PBE0 run on olivine-type Al2BeO4 (remark: of the electrons alone, at long wavelengths) finished: real part of the refractive index = 1.72, double refraction = 0.00526 [experiment: refractive index = 1.75 (chrysoberyl, gemstone, birefringent), size of the birefringence = 0.009 (chrysoberyl, single crystal, at 589 nm)]
revPBE+D3 run on diamond cubic Si in Fd-3m (remark: D3 may have made this false; of the electrons alone, at long wavelengths) finished: real part of the refractive index = 3.56, double refraction = 0.000 [experiment: refractive index = 3.4179 (at 10000 nm, 300 K)]
HSE06+D3 run on MgTe2O5 in Pbcn (remark: of the electrons alone, at long wavelengths) finished: real part of the refractive index = 2.01, double refraction = 0.131
r2SCAN+D3 run on rocksalt SrS (remark: of the electrons alone, at long wavelengths) finished: real part of the refractive index = 2.07, double refraction = 0.000 [experiment: refractive index = 2.107 (at 589 nm, 298 K)]
PBE+D3 run on Nb2MgO6 in Pbcn (remark: of the electrons alone, at long wavelengths) finished: real part of the refractive index = 2.21, double refraction = 0.220
revPBE run on 1:2 ordered perovskite Nb2MgBa3O9 (remark: of the electrons alone, at long wavelengths) finished: real part of the refractive index = 2.19, double refraction = 0.0446
r2SCAN run on rhombohedral Bi2Te3, on the r2SCAN+D4 structure (remark: of the electrons alone, at long wavelengths) finished: real part of the refractive index = 4.80, double refraction = 1.08 [experiment: refractive index = 9.2]
PBE0 run on inverse spinel Fe2CuO4 in Imma (remark: of the electrons alone, at long wavelengths) finished: real part of the refractive index = 2.32, double refraction = 0.156
r2SCANh run on Ta2MgO6 in P4_2/mnm (remark: of the electrons alone, at long wavelengths) finished: real part of the refractive index = 2.11, double refraction = 0.0943 [experiment: refractive index = 2.18 (along c, direct focusing in a polarizing microscope)]
r2SCAN+D3 run on spinel MoAg2O4 (remark: D3 may have made this false; of the electrons alone, at long wavelengths) finished: real part of the refractive index = 2.21, double refraction = 0.000
HSEsol run on YAG (Al5Y3O12) in Ia-3d (remark: of the electrons alone, at long wavelengths) finished: real part of the refractive index = 1.82, double refraction = 0.000 [experiment: refractive index = 1.83 (cubic, single crystal, at 589 nm, synthetic)]
HSE06 run on malayaite (SnCaSiO5) (remark: of the electrons alone, at long wavelengths) finished: real part of the refractive index = 1.76, double refraction = 0.0449 [experiment: refractive index = 1.784 (malayaite, at 589 nm, single value given for biaxial mineral)]
HSE06 run on B4 ZnO (remark: of the electrons alone, at long wavelengths) finished: real part of the refractive index = 1.93, double refraction = 0.0149 [experiment: refractive index = 2.029 (wurtzite, one of two listed values), size of the birefringence = 0.016 (hexagonal, at 589 nm)]
BLYP run on cubic NaClO3 (remark: of the electrons alone, at long wavelengths) finished: real part of the refractive index = 1.52, double refraction = 0.000 [experiment: refractive index = 1.513 (at 656.3 nm, 298 K)]
HSE06 run on ilmenite TiCoO3, on the r2SCAN+D3 structure (remark: on the structure from r²SCAN+D3, of the electrons alone, at long wavelengths) finished: real part of the refractive index = 2.30, double refraction = 0.175
r2SCAN+rVV10 with independent particles and G0W0's gap run on rocksalt PbTe, on the r2SCAN+rVV10 structure (remark: at long wavelengths) finished: real part of the refractive index = 4.62, double refraction = 0.000 [experiment: refractive index = 5.48 (at 18520 nm)]